Calculated properties

K4ZnPAs (space group R3m) by PBEsol -> lowest Γ-point phonon frequency excluding acoustic modes (imaginary reported as negative) 44.09 1/cm
LuSi2NbO8 (space group I-4m2) by PBE -> cell length a 6.658 Å, length of lattice vector c 5.972 Å
BaMg2Bi2 (space group P-3m1), As substituting for Bi, 1 in 12 by PBEsol -> calculated largest spacing between adjacent energy levels near the Fermi level 0.588 eV, calculated occupied-unoccupied gap 0.588 eV
AlCl3 (aluminum trichloride) (space group C2/m), sheet, 2 layers by optB88-vdW -> conduction band minimum below the vacuum level 2.85 eV
YSc2InN4 (space group Pmm2), under +2% of biaxial strain in the (001) plane (on the ordered crystal's own axes) by PBEsol -> cell length a 3.331 Å, unit-cell edge length b 4.715 Å, length of lattice vector c 6.461 Å
PtNiZn2 (space group Pmmm), (110) surface, 10.7 Å film by PBEsol -> electronic density of states near the Fermi level (within about 0.2 eV) 0.386 states/eV per atom
beta-Ge3N4 (space group P63/m), (0001) surface, 6.2 Å film by PBE -> ⟨d_NN⟩ 1.811 Å, slab thickness between the outermost nuclei 5.327 Å, shortest interatomic distance 1.761 Å
TlSe-type thallium indium telluride, (1 0 1) facet, 8.1 Å film by LDA -> ⟨d_NN⟩ 2.857 Å, slab thickness between the outermost nuclei 6.202 Å, shortest interatomic distance 2.622 Å
W3MoSi8 (space group Immm), (0 1 0) facet, 11.8 Å film by PBE -> surface energy per unit area 2.45 J m-2
WSSe (space group Cm), sheet, 1 layer by LDA (remark: doubtful) -> IP 6.02 eV
Si2CGe (space group Pmn21), (1 0 0) facet, 6.7 Å film by MACE-MPA-0 (machine-learned potential) -> surface energy per unit area 1.07 J m-2
Bi2Sb2Se3S3 (space group Cm), sheet, 2 layers by PBE+D4 (remark: doubtful) -> IP 5.74 eV
Mo4S5Se3 (space group P3m1) by HSE06@PBE -> calculated largest spacing between adjacent energy levels near the Fermi level 1.012 eV, calculated occupied-unoccupied gap 1.012 eV
Nb (space group Im-3m) by LDA -> volume 17.0 Å³/atom; vs observed: volume 18.07 Å³/atom (diffraction)
NaSr2O6Cl (space group Fm-3m) by PBE -> formation energy from the elements -1.23 eV per atom
TiGeSi, (001) film, about 9 Å thick (on the ordered crystal's own axes) by BLYP -> electronic density of states near the Fermi level (within about 0.2 eV) 0.803 states/eV per atom
HfSnSe4 (space group P2/m), sheet, 2 layers by PBE+D3(BJ) -> energy of cleavage 0.39 J m-2
In3AlO6 (space group R3), neutral V(Al), 40-atom cell, from the pure elements by PBE -> defect formation energy 11.99 eV
AuTlSe2 (space group I-4m2), (100) surface, 9.2 Å film by r2SCAN -> ⟨d_NN⟩ 2.646 Å, slab thickness between the outermost nuclei 9.227 Å, shortest interatomic distance 2.342 Å
NaH (space group Fm-3m), (110) surface, 3.4 Å film by PBE -> slab thickness between the outermost nuclei 1.485 Å, shortest interatomic distance 2.180 Å
SnGe3 (space group P3m1), Sb(Ge) (next to 1 Ge and 3 Sn), 1 in 27 by r2SCAN (remark: doubtful: it includes the strain energy of another functional's geometry) -> ΔE_sub 0.58 eV
Li6Sb2Se5S (space group P1) by PET-OMat-S (machine-learned potential) -> shear sound speed (polycrystalline) 2.151 km s⁻¹, Θ_D (elastic) 248.5 K
AlN (space group Fm-3m), (001) surface, 10.1 Å film by r2SCAN -> conduction band minimum below the vacuum level 1.09 eV; vs observed: AlN (wurtzite, P63mc): electron affinity 1.9 eV (298 K)
In2AlPAs2 (space group Imm2), (010) surface, 18.7 Å film by r2SCAN -> ⟨d_NN⟩ 2.488 Å, slab thickness between the outermost nuclei 16.99 Å, shortest interatomic distance 2.424 Å